Computed values

Calculations on Cu2HgSnS2Te2 in C2, #5 with PET-OMAD-S (machine-learned potential) yield an atomic volume of 25 Å³/atom.
Calculations on GaSb (gallium(III) antimonide) with PBE0 yield a calculated direct band gap of 1.367 eV. In the lab, it shows a band gap of 0.72 eV (zinc blende, 300 K, optical absorption).
With HSE06+BSE, we obtain for CdBe3S3Se in Pmm2, #25 (-1.5% uniaxial deformation along [100]) a refractive index at 589 nm including excitonic effects of 2.521.
Calculations on CIN in R3m, #160 (pressurized to 2 GPa) with r²SCAN+D3(BJ) yield a calculated direct band gap of 4.546 eV.
With r²SCAN+rVV10, we obtain for HfZr2PbO8 in I-42m, #121 a calculated E_gap of 2.7 eV.
With DFT (PBEsol), we obtain for GaP in P-6m2 a density of states within about 0.2 eV of the Fermi energy of 0.405 states/eV per atom, a ⟨vF⟩ of 10.58 10⁵ m/s and an energy difference ΔE with respect to the zincblende phase of 477.5 meV/atom.
With DFT (PBEsol), we obtain for ordered Hf0.5Zr0.5O2 in Pmn21, #31 a calculated E_gap of 3.0 eV.
With DFT (PBEsol), we obtain for Au2AgCu in Immm, #71 a Poisson's ratio (Hill) of 0.410, a longitudinal wave velocity of the polycrystalline aggregate of 3.632 km/s, a polycrystalline shear wave velocity of 1.421 km/s and a Debye temperature from elastic constants of 192.1 K.